DFT results

[r2SCAN meta-GGA] Mo-Ni compound MoNi3 in No. 59: ΔEf = -0.1 eV/atom
[DFT-LDA] SrSnS2 in P21/c (remark: doubtful: it includes the strain energy of another functional's geometry): ΔEf = -1.4 eV/atom
[DFT (PBEsol)] CoAg in R-3m: ΔEf = 0.5 eV/atom
[r2SCAN meta-GGA] sodium scandium fluoride Na3ScF6 in No. 14: ΔEf = -3.5 eV/atom
[DFT-LDA] Cu2SbBi in No. 187 (remark: doubtful: it includes the strain energy of another functional's geometry): ΔEf = 0.1 eV/atom
[rev-vdW-DF2] Ga3Al3N4Sb2 in P3m1: ΔEf = -0.7 eV/atom
[DFT (PBE)] lead tin oxide PbSnO3 in No. 161: ΔEf = -1.3 eV/atom
[PBE+D3] sodium bismuth fluoride NaBiF4 in No. 166: ΔEf = -2.7 eV/atom
[PET-MAD-S 1.6 (machine-learned potential)] PbSiCSn in No. 156: ΔEf = 0.6 eV/atom
[PET-OMat-S (machine-learned potential)] ordered NiSe0.5Te0.5 in No. 164: ΔEf = -0.2 eV/atom
[PET-OMat-S+D3(BJ) (machine-learned potential)] ordered Mg0.5Zn0.5Se in No. 156: ΔEf = -0.9 eV/atom
[MS2] sodium antimonide NaSb in No. 194 (remark: doubtful: it includes the strain energy of another functional's geometry): ΔEf = 0.4 eV/atom; vs measured: NaSb (P21/c): formation enthalpy -66.2 kJ/mol (at 298 K)
[r2SCAN+rVV10] magnesium gallium aluminum oxide Mg3GaAlO6 in No. 160: ΔEf = -2.7 eV/atom
[TPSS] MoZrV2Si4 in Pmm2 (remark: doubtful: it includes the strain energy of another functional's geometry): ΔEf = -0.3 eV/atom
[r2SCAN meta-GGA] ordered Mg0.75Cd0.125Zn0.125O in No. 12 (remark: doubtful: it includes the strain energy of another functional's geometry): ΔEf = -2.6 eV/atom
[r2SCAN meta-GGA] NaCa4AsO3 in No. 187: ΔEf = -2.1 eV/atom
[r2SCAN meta-GGA] ordered Ta0.5Nb0.5C in No. 174: ΔEf = -0.2 eV/atom
[r2SCAN+rVV10] gold oxide AuO2 in No. 63: ΔEf = 0.2 eV/atom
[PBE+D3(BJ)] AlBNP in No. 187: ΔEf = -0.5 eV/atom
[WC] ordered TaW1.5Mo0.5C3 in No. 8 (remark: doubtful: it includes the strain energy of another functional's geometry): ΔEf = -0.3 eV/atom
[DFT-LDA] AuCrC2O6 in No. 148 (remark: doubtful): ΔEf = -1.4 eV/atom
[DFT-LDA] ordered AgBiSe1.5S0.5 in No. 44: ΔEf = -0.2 eV/atom
[DFT (PBEsol)] PbAlGeH in No. 156: ΔEf = 0.1 eV/atom
[MS2] Fe-Pt-Pd compound Fe7PtPd6 in No. 123 (remark: doubtful: it includes the strain energy of another functional's geometry): ΔEf = -0.1 eV/atom
[DFT (PBE)] Mg8Sc2Fe in P4/mmm: ΔEf = 0.1 eV/atom
[PW91] Na2MgC2O6 in R-3 (remark: doubtful: it includes the strain energy of another functional's geometry): ΔEf = -1.9 eV/atom
[rSCAN] Re-Mn-Al-Pb compound ReMnAl2Pb2 in No. 115 (remark: doubtful: it includes the strain energy of another functional's geometry): ΔEf = 0.1 eV/atom
[DFT (PBEsol)] MgSiP2 in No. 166: ΔEf = -0.3 eV/atom
[r2SCAN meta-GGA] MgMnSeTe in No. 25: ΔEf = -1.0 eV/atom
[optB88-vdW] Pb-Sn-Bi compound PbSnBi2 in No. 160 (remark: doubtful: it includes the strain energy of another functional's geometry): ΔEf = 0.1 eV/atom
[revPBE+D3(BJ)] Mg4As2S in No. 187: ΔEf = -0.6 eV/atom
[DFT (PBEsol)] strontium scandium titanium oxide SrSc2TiO6 in No. 155: ΔEf = -3.2 eV/atom